At the rev-vdW-DF2 level, ordered Sn0.75Ge0.25Se in No. 8 shows an enthalpy of formation of -0.25 eV per atom.
At the DFT (PBEsol) level, ordered PdGe0.5Si0.5 in No. 11 shows a mean atomic volume of 15.2 Å³ per atom.
According to DFT (PBEsol), HfVRe in Imma has an enthalpy of formation of -0.41 eV per atom.
According to DFT (PBEsol), BiLiS2 in No. 156 (at a pressure of 6 GPa) has a theoretical density of 4.990 g cm⁻³, an average nearest-neighbor distance ⟨dNN⟩ of 2.557 angstrom and an average Li-site bond length (4 nearest neighbors) of 2.590 angstrom.
According to PET-OMAD-S (machine-learned potential), InAgLi2 in No. 225 has a lowest Γ-point phonon frequency excluding acoustic modes (imaginary reported as negative) of 84.75 cm^-1.
At the r2SCAN meta-GGA level, Hf3Na2Cl8 in No. 160 ((11-20) in-plane biaxial strain of +3%) shows a lattice strain perpendicular to the (11-20) planes of -1.556 %.
According to PBE+D3(BJ), 2H-NbSe2 in No. 194 ((0001) in-plane biaxial strain of -0.5%) has a mean atomic volume of 20.4 Å³ per atom. As measured, unstrained NbSe2 (P63/mmc) has a volume of 21.44 Å³/atom (diffraction).
At the r2SCAN meta-GGA level, Cu3Ba2LuO6 in No. 123 (+2.4% [001] uniaxial strain) shows a strain-induced change in total energy of 2.335 meV/atom and an applied uniaxial stress (σ > 0 for tension) of 2.373 GPa.
According to PBE0@PBE, ordered Ge0.25Si0.75O2 in No. 47 (-1.5% [001] uniaxial strain) has a computed direct gap Eg,dir of 6.896 eV.
According to r2SCAN meta-GGA, MnFeCo4Ni2 in P3m1 (+1% biaxial strain in the (0001) plane) has a magnetization M of 1.81 μB/atom.
At the revPBE level, Hf2Li6O7 in No. 15 (remark: doubtful: it includes the strain energy of another functional's geometry) shows an enthalpy of formation of -2.46 eV per atom.
According to HSE06@PBE, ordered Ge0.5Si0.5O2 in No. 65 ((001) in-plane biaxial strain of +1.6%) has a computed band-gap energy of 4.44 eV.
At the DFT (PBEsol) level, VHfO4 in No. 65 (+0.75% [001] uniaxial strain) shows a largest V–ligand distance in the first coordination shell of 1.968 angstrom and an average transverse strain of -0.277 %.
At the DFT-LDA level, GaB3N2P2 in Pmm2 (remark: doubtful: it includes the strain energy of another functional's geometry) shows an enthalpy of formation of -0.22 eV per atom.
According to DFT (PBEsol), ordered Sn0.5Ge0.5 in No. 194 (remark: doubtful) has a c lattice constant of 6.877 angstrom.
At the DFT (PBEsol) level, Ge2C in No. 156 (same cell size and shape as Si2C) shows an average nearest-neighbor distance ⟨dNN⟩ of 1.982 angstrom and an average distance from the Ge site to its first coordination shell of 2.099 angstrom.